formula; space group; system; functional; remark; highest zone-center phonon frequency [cm⁻¹]; experimental value
lanthanum scandium oxide; P6_3/mmc; -; r²SCAN; without LO-TO splitting; 696; -
burnt lime; -; +1.6% uniaxial strain along [110], other dimensions held; LDA; without LO-TO splitting; 294; unstrained CaO (Fm-3m): highest zone-centre phonon = 295 cm⁻¹ (infrared dielectric response)
BaSrPtO3; C2/m; -; MACE-MPA-0 (machine-learned potential); without LO-TO splitting; 496; -
RhPdZnAl; P4mm; at 6 GPa; GGA-PBEsol; without LO-TO splitting; 348; -
scandium sesquiselenide; R-3; -; r²SCAN; without LO-TO splitting; 312; -
RbYS2; P6_3/mmc; +1.5% biaxial strain in the (10-10) plane; GGA-PBEsol; without LO-TO splitting; 303; -
CH4; I-43m; at 1.5 GPa; PET-OMat-S+D3(BJ) (machine-learned potential); without LO-TO splitting; 3108; -
Sc4GeSe2P; P2/m; -; GGA-PBEsol; without LO-TO splitting; 323; -
KLaSn2O6; C2/m; -; MACE-MPA-0 (machine-learned potential); without LO-TO splitting; 685; -
sulfuryl azide fluoride; Cc; at 0.5 GPa; PET-OMAD-S+D3(BJ) (machine-learned potential); without LO-TO splitting; 2291; -
C54-titanium disilicide; -; -3.6% biaxial strain in the (001) plane, other dimensions held; GGA-PBEsol; without LO-TO splitting; 467; -
SrOs2O6; P-31m; -; r²SCAN; without LO-TO splitting; 671; -